When a 2D form of CuO (+2.4% in-plane uniaxial strain perpendicular to the shortest lattice vector, other dimensions fixed) is calculated with DFT (LDA), the workfunction is 5.51 eV.
We ran rVV10 on ordered InCl$_{0.5}$I$_{0.5}$ [Amm2, orthorhombic] and found that its CBM effective mass is 0.26 m0.
We ran DFT-PBEsol on ordered PbS$_{0.5}$Se$_{0.5}$ [R-3m, rhombohedral] and found that its frequency of the lowest Γ-point optical mode (negative values denote imaginary frequencies) is 50.81 cm⁻¹.
When Sr$_2$H$_3$I [P-3m1, trigonal] (uniaxially strained by +2% along [1-100]) is calculated with HSE06@PBE, the theoretical smallest direct gap is 3.543 eV.
When ordered Sn$_{0.5}$Ge$_{0.25}$Si$_{0.25}$O$_2$ [I-4, tetragonal] is calculated with DFT (LDA), the atomic volume is 10.0 Å3/atom.
We ran DFT (LDA) on Fe$_7$Ni [P-6m2, hexagonal] (uniaxially strained by -3% along [0001]) and found that its magnetic moment per atom is 0.23 μB per atom.
We ran DFT-r2SCAN on ordered Ge$_{0.125}$Si$_{0.875}$C [R3m, rhombohedral] (under biaxial strain of +0.8% in the (0001) plane) and found that its CBM effective mass is 0.45 m0.
When TaAlN2 [P-6] is calculated with PET-OMat-S (machine-learned potential), the atomic volume is 10.8 Å3/atom.
When TiNbCo2Si2 [P21/m] is calculated with PET-OMat-S (machine-learned potential), the ΔH$_f$ is -0.77 eV atom⁻¹.
We ran MACE-MPA-0 (machine-learned potential) on SrMnSi$_2$ [I4/mmm, tetragonal] (under 8 GPa) and found that its atomic volume is 18.6 Å3/atom.
When FePt$_2$Cu [Pmmm, orthorhombic] (uniaxially strained by -1% along [010]) is calculated with DFT-PBE, the near-Fermi-level density of states (DOS, window half-width ≈ 0.4 eV) is 0.678 states/eV per atom and the largest atomic spin magnetic moment is 3.165 μ_B.
When ordered Ge$_{0.75}$Sn$_{0.25}$ [P2$_1$/m, monoclinic] (under biaxial strain of +1.6% in the (001) plane) is calculated with GFN1-xTB (tight binding), the atomic volume is 26.5 Å3/atom.
We ran DFT (LDA) on TiSn$_3$S$_4$Te$_4$ [C2/m, monoclinic] (shear strain of +3.6% between the [100] and [010] directions) and found that its near-Fermi-level density of states (DOS, window half-width ≈ 0.4 eV) is 0.449 states/eV per atom.
When ordered BTa$_{0.5}$Nb$_{0.5}$O$_4$ [I-4m2, tetragonal] (uniaxially strained by +1% along [110]) is calculated with DFT-PBEsol, the theoretical smallest direct gap is 3.124 eV.
When ordered Hf$_{0.25}$Ti$_{0.75}$O$_2$ [P2/m, monoclinic] (under biaxial strain of -0.5% in the (001) plane) is calculated with GFN1-xTB (tight binding), the hole effective mass m$_h$* harmonically averaged over directions is 0.814 m0, the strain energy is 0.360 meV/atom and the mean biaxial stress (tension positive) is -1.162 GPa.
When Li$_3$Ni$_4$O$_4$F$_3$ [I4/mmm, tetragonal] is calculated with PBE+U, the magnetic moment per atom is 0.00 μB per atom.
When Ba$_3$In$_2$O$_5$F$_2$ [I4/mmm, tetragonal] is calculated with SevenNet-l3i5 (machine-learned potential), the ΔH$_f$ is -2.50 eV atom⁻¹.
We ran r²SCAN+D3(BJ)-ATM on δ-GaSe (under biaxial strain of +2.4% in the (0001) plane) (remark: doubtful) and found that its mean high-frequency relative permittivity is 6.888 and its mean long-wavelength refractive index is 2.625. As measured, unstrained GaSe (phase not stated) has an electronic permittivity of 7 (single crystal, optical dielectric constant) and a refractive index of 2.6 (mid-infrared).
We ran DFT-PBEsol on BaLi$_2$ [P6/mmm, hexagonal] and found that its atomic volume is 36.3 Å3/atom.
We ran PBE+D3(BJ) on Mg$_2$PBr [R3m, rhombohedral] and found that its Voigt–Reuss–Hill shear modulus is 11.36 GPa, its E$_{VRH}$ is 30.48 GPa, its C$_{11}$ is 69.73 GPa, its C$_{12}$ is 40.51 GPa and its C$_{13}$ is 14.73 GPa.
We ran DFT-PBEsol on LiSbSe$_2$ [P3m1, trigonal] and found that its hole effective mass m$_h$* harmonically averaged over directions is 0.070 m0.
When L10 PtFe [P4/mmm] is calculated with MEAM (force field), the atomic volume is 13.1 Å3/atom. In experiments on it, the volume is 13.80 Å³/atom (diffraction).
When FeNiHf$_2$O$_6$ [R3, rhombohedral] (under biaxial strain of +4.5% in the (0001) plane) is calculated with DFT-PBEsol, the atomic volume is 11.7 Å3/atom.
We ran HSE06@PBE on KLuSn$_2$O$_6$ [Amm2, orthorhombic] (under 1.5 GPa) and found that its theoretical electronic band gap is 3.24 eV.